Q: What does MACE-MPA-0 (machine-learned potential) give for NiCoFe$_2$ in P3m1?
A: The C$_{44}$ is 40.99 GPa, the ν$_{VRH}$ is 0.362, the v$_L$ (polycrystal) is 5.244 km s⁻¹, the v$_t$ (polycrystal) is 2.437 km s⁻¹ and the θ$_D$ from elastic constants is 360.7 K.

Task: estimate the PET-OMat-S (machine-learned potential) result for AlHf$_6$BSb in P-6.
Answer: C$_{44}$ 89.14 GPa

Q: What does SevenNet-l3i5 (machine-learned potential) give for Al$_5$CoTaTi in P4/mmm?
A: The C$_{44}$ is 41.16 GPa, the ν$_{VRH}$ is 0.399, the v$_L$ (polycrystal) is 5.274 km s⁻¹, the v$_t$ (polycrystal) is 2.159 km s⁻¹ and the θ$_D$ from elastic constants is 293.7 K.

Q: What does SevenNet-l3i5 (machine-learned potential) give for Th2Al in I4/mcm?
A: The C$_{44}$ is 25.69 GPa, the ν$_{VRH}$ is 0.362, the v$_L$ (polycrystal) is 3.237 km s⁻¹, the v$_t$ (polycrystal) is 1.506 km s⁻¹ and the θ$_D$ from elastic constants is 165.9 K.

Task: estimate the PBEsol result for rock-salt niobium monocarbide in Fm-3m.
Answer: C$_{44}$ 181.8 GPa, ν$_{VRH}$ 0.219, v$_L$ (polycrystal) 8.835 km s⁻¹, v$_t$ (polycrystal) 5.299 km s⁻¹ and θ$_D$ from elastic constants 784.9 K
As measured, it has a C44 of 150 GPa (rock salt, single crystal), a Poisson's ratio of 0.22 (experiment of Brown et al. 1966) and a Debye temperature of 790 K (calorimetric, T³ term of the low-temperature heat capacity).

Q: What does PET-OMat-S (machine-learned potential) give for Ni$_2$Pt$_5$CoFe$_2$ in P4mm?
A: The C$_{44}$ is 105.3 GPa.

Task: estimate the MACE-MPA-0 (machine-learned potential) result for Sn$_2$Au$_3$Pd$_3$ in P-6m2.
Answer: C$_{44}$ 14.99 GPa

Q: What does revPBE give for hexagonal-diamond germanium?
A: The C$_{44}$ is 33.49 GPa.